First-principles data

| crystal | symmetry | system | functional | E_vac − E_VBM [eV] | experiment |
|---|---|---|---|---|---|
| rhombohedral germanium monoselenide | R-3m | nanosheet, 2-layer | WC | 4.63 | GeSe (orthorhombic layered, Pnma): ionisation energy = 5.48 eV (XPS) |
| SiTe | - | sheet | GGA-PBEsol | 4.49 | - |
| GaHg2CsSe4 | - | (001)-oriented film, thickness: approx. 9 Å, indexing: ordered cell, substitution: Zn for outermost Hg | HSE | 6.32 | - |
| (11-20)-oriented trigonal CdTlSbCl6 surface | P312 | 10.2 Å thin film | SCAN | 7.21 | - |